Calculated properties

Task: estimate the r2SCAN result for trigonal LiZn2ScS4 [P3m1, No. 156].
Answer: modulus of rigidity 24 GPa and modulus of elasticity in tension 64 GPa

In the lab, LiTiO2 (Fm-3m) shows a density of 3.8 g/cm³ (powder, cubic, disordered Li and Ti).
Q: What does r2SCAN give for layered LiTiO2 [R-3m, No. 166]?
A: The calculated density is 3.95 g/cc, the energy above the convex hull of competing phases is 35 meV per atom, the cohesive energy Ec is 5.82 eV per atom and the density of states at the Fermi level is 0.26 per eV per atom.

Q: What does r2SCAN give for tetragonal Ba2Ti2O5 [P4/mmm, No. 123]?
A: The magnetization M is 0.00 Bohr magnetons per atom.

Q: What does r2SCAN give for orthorhombic Ni9Ge [Cmmm, No. 65] (remark: the magnetic order is undecided)?
A: The magnetization M is 0.53 Bohr magnetons per atom.

Q: What does r2SCAN+rVV10 give for a (112)-oriented tetragonal Cu2GeSb2S6 surface [P-42c, No. 112] (remark: may be polar)?
A: The surface energy is 0.49 J/m^2.

Task: estimate the r2SCAN result for tetragonal InIrO [P4/nmm, No. 129].
Answer: mean atomic volume 15.5 Å3/atom

Task: estimate the r2SCAN result for orthorhombic Mn2BiSb [Pmmn, No. 59].
Answer: ΔEf -0.14 eV per atom

Task: estimate the r2SCAN result for orthorhombic La2Ge2VN5 [Cmc2_1, No. 36].
Answer: calculated density 5.31 g/cc, energy above the convex hull of competing phases 179 meV per atom, cohesive energy Ec 5.33 eV per atom and density of states at the Fermi level 0.01 per eV per atom

Q: What does r2SCAN give for orthorhombic TiV5GaSb [Pmm2, No. 25]?
A: The ΔEf is -0.24 eV per atom.

Task: estimate the r2SCAN result for tetragonal CuMg2GaS4 [I-4, No. 82].
Answer: calculated density 3.13 g/cc, energy above the convex hull of competing phases 34 meV per atom and cohesive energy Ec 3.91 eV per atom

Task: estimate the r2SCAN result for Ru2IrO5 [Pmn21].
Answer: calculated density 9.10 g/cc, energy above the convex hull of competing phases 64 meV per atom, cohesive energy Ec 5.25 eV per atom and density of states at the Fermi level 0.40 per eV per atom

Task: estimate the r2SCAN result for rhombohedral Ti7Ru6Os3Sb4 [R3m, No. 160].
Answer: ΔEf -0.68 eV per atom

Task: estimate the r2SCAN result for monoclinic YGe3N5 [P2_1/c, No. 14].
Answer: magnetization M 0.00 Bohr magnetons per atom

When InN (P63mc) is measured, the density is 6.81 g/cm³ (298 K) and the cohesive energy is 175.2 kcal/mol.
Q: What does r2SCAN give for InN (indium nitride)?
A: The calculated density is 6.86 g/cc and the cohesive energy Ec is 3.69 eV per atom.

Q: What does r2SCAN+rVV10 give for a (103)-oriented tetragonal Bi2Mg8Te5 surface [I-4m2, No. 119] (remark: may be polar)?
A: The surface energy is 0.54 J/m^2.

Q: What does vdW-DF-cx give for ThNI [P4/nmm]?
A: The calculated electronic band gap is 2.52 eV.

Measurements on RuSb2 (Pnnm) find a formation enthalpy of -50.39 kJ/mol (powder, high-temperature direct synthesis calorimetry).
Task: estimate the r2SCAN+rVV10 result for RuSb2 [Pa-3].
Answer: ΔEf 0.04 eV per atom

Task: estimate the r2SCAN+U result for orthorhombic SrCoO2F [Imm2, No. 44].
Answer: magnetization M 0.00 Bohr magnetons per atom

Q: What does r2SCAN+U+rVV10 give for RuV2O6 [P21/c]?
A: The ΔEf is -2.00 eV per atom.

Task: estimate the r2SCAN result for MgSiF6 [Pn-3].
Answer: mean atomic volume 11.6 Å3/atom

Task: estimate the r2SCAN+rVV10 result for monoclinic RhVS3 [P2_1/m, No. 11].
Answer: mean atomic volume 16.9 Å3/atom

Task: estimate the r2SCAN+U+rVV10 result for orthorhombic BaMnSc2S5 [Pnnm, No. 58].
Answer: magnetization M 0.00 Bohr magnetons per atom

Task: estimate the r2SCAN+U result for triclinic CuMn2O3 [P-1, No. 2].
Answer: ΔEf -1.65 eV per atom

Q: What does r2SCAN give for rhombohedral ordered Sn0.25Ge0.5Si0.25 [R-3m, No. 166]?
A: The magnetization M is 0.00 Bohr magnetons per atom.